{"compound": "Al2Ru", "space_group": "I4/mmm", "system": "temp. 300 K", "expt.": "Al2Ru (Fddd): thermal conductivity = 13 W/(m K) (polycrystal, 89% dense, 295 K, total conductivity of a poor electrical conductor)", "method": "r2SCAN meta-GGA", "lattice thermal conductivity along the a axis [W/m-K]": 23, "κL,b [W/m-K]": 23, "lattice thermal conductivity κl in the c direction [W/m-K]": 23}
{"compound": "Hf3CrSe8", "space_group": "R-3m", "system": "temp. 600 K", "method": "r²SCAN+rVV10", "remark": "metallic, and in good metals electrons carry most of the heat; the lattice part leaves out scattering by electrons, so may be too high", "lattice contribution to the thermal conductivity [W/m-K]": 2.6, "lattice contribution to thermal conductivity in the isotopically pure limit [W/m-K]": 2.6, "lattice thermal conductivity of a polycrystal with 100 nm grains [W/m-K]": 1.8, "thermal diffusivity due to phonons [mm²/s]": 1.5, "volumetric heat capacity at constant volume [MJ/(m³ K)]": 1.66, "heat-capacity-weighted relative anharmonic linewidth (% of phonon frequency)": 3.0}
{"compound": "BaSr2CaSb2O", "space_group": "I4mm", "system": "at 300 K", "method": "r²SCAN+rVV10", "lattice thermal conductivity along the a axis [W/m-K]": 2.8, "κL,b [W/m-K]": 2.8, "lattice thermal conductivity κl in the c direction [W/m-K]": 1.1}
{"compound": "Ga2BaO4", "space_group": "Ama2", "system": "temp. 300 K", "method": "r2SCAN meta-GGA", "lattice thermal conductivity along the a axis [W/m-K]": 1.4, "κL,b [W/m-K]": 1.1, "lattice thermal conductivity κl in the c direction [W/m-K]": 1.1}